When Sb4Se3 (space group Pnma) (at 1.5 GPa) is calculated with HSE06+D3(BJ), the theoretical smallest direct gap is 1.450 eV. When ScSb$_3$Se$_2$Te$_4$ (space group R3m) is calculated with PBE0, the theoretical smallest direct gap is 0.961 eV. When GaAl4As2N3 (space group C2) (on the lattice of GaAl4P2N3) is calculated with DFT (PBEsol), the theoretical smallest direct gap is 1.251 eV. When ordered Ge$_{0.2}$Si$_{0.8}$C (space group I$\bar{4}$) is calculated with GFN1-xTB (tight binding), the theoretical smallest direct gap is 2.506 eV. We ran vdW-DF-cx on Bi$_2$GeO$_5$ (space group Cmc2$_1$) ((100) biaxial strain, ε$_∥$ = +1.5%, ε$_⊥$ = 0) and found that its theoretical smallest direct gap is 2.521 eV. In experiments on Bi2GeO5 (orthorhombic, Cmc21), the optical gap is 3.35 eV (powder, nanostructure, from absorption edge near 370 nm, nanosheet microflowers, UV-vis diffuse reflectance). When Li2GeO3 (space group Cc) is calculated with PBE0, the theoretical smallest direct gap is 6.173 eV. In experiments on Li2GeO3 (Cmc21), the optical gap is 6.0 eV. We ran LDA (VWN) on Ca$_6$ZrSe$_2$S$_6$ (space group Fm$\bar{3}$m) and found that its theoretical smallest direct gap is 1.929 eV. When Be3Cd2Zn2S7 (space group R3m) (on the lattice of Be3Cd2Zn2Se7) is calculated with HLE16, the theoretical smallest direct gap is 2.788 eV. We ran DD-r2SCANH on Ga2AlPAs2 (space group I-4m2) (+1.6% biaxial strain in the (001) plane) and found that its theoretical smallest direct gap is 1.968 eV. When Ge4SSeTe2 (space group R3m, #160) ((0001) biaxial strain, ε∥ = -1.5%, ε⊥ = 0) is calculated with HSE06 hybrid DFT, the theoretical smallest direct gap is 0.955 eV. We ran HSE06 hybrid DFT on InGa2PSb2 (space group I-4m2) (on the lattice of InGa2PAs2) and found that its theoretical smallest direct gap is 0.804 eV. We ran DFT-LDA on K2AuCuTe2 (space group C2/m) and found that its theoretical smallest direct gap is 1.175 eV. When BAlAs2 (space group Pmm2) (-3% biaxial strain in the (001) plane) is calculated with DD-RSH-CAM, the theoretical smallest direct gap is 0.880 eV. When AuCuHgGeS$_4$ (space group I$\bar{4}$) (fixed AuCuHgSiS$_4$ cell) is calculated with rSCAN (remark: doubtful: the gap is so narrow that the bands may be crossed or inverted), the theoretical smallest direct gap is 0.071 eV. We ran PBE0 on Ba3MgN2O (space group P4/mmm) and found that its theoretical smallest direct gap is 1.536 eV. When Sr$_2$HfS$_4$ (space group Pbam) is calculated with HSE06 hybrid DFT, the theoretical smallest direct gap is 2.425 eV. We ran SCAN on ordered Mg$_{0.5}$Zn$_{0.5}$O (space group P3m1) ((0001)-plane biaxial strain: +2%) and found that its theoretical smallest direct gap is 2.083 eV. Experimentally, Mg0.5Zn0.5O (alloy, P63mc) has a band gap of 4.5 eV (film). We ran DFT (PBEsol) on Te2SeSO8 (space group Cm) (+2% biaxial strain in the (010) plane) and found that its theoretical smallest direct gap is 3.012 eV. When MgBe$_2$P$_2$ (space group P$\bar{3}$m1) (fixed MgBe$_2$As$_2$ cell) is calculated with WC, the theoretical smallest direct gap is 2.575 eV. When HfO2 (space group P42/nmc) is calculated with WC, the theoretical smallest direct gap is 4.817 eV. Experimentally, HfO2 (monoclinic, P21/c) has a smallest direct gap of 5.61 eV (powder, 300 K, diffuse reflectance). We ran r2SCAN meta-GGA on Li2Ba2PAs (space group P-6m2) and found that its theoretical smallest direct gap is 1.339 eV. We ran DFT-LDA on FeRu$_3$Ga$_{12}$ (space group Amm2) ((001)-plane biaxial strain: +3.6%) and found that its theoretical smallest direct gap is 0.257 eV. When H2HgF4 (space group C2/m) (at 1.5 GPa) is calculated with PBE0, the theoretical smallest direct gap is 5.320 eV. When Pb$_2$MgSSe$_2$ (space group Imm2) is calculated with r2SCAN meta-GGA, the theoretical smallest direct gap is 1.437 eV.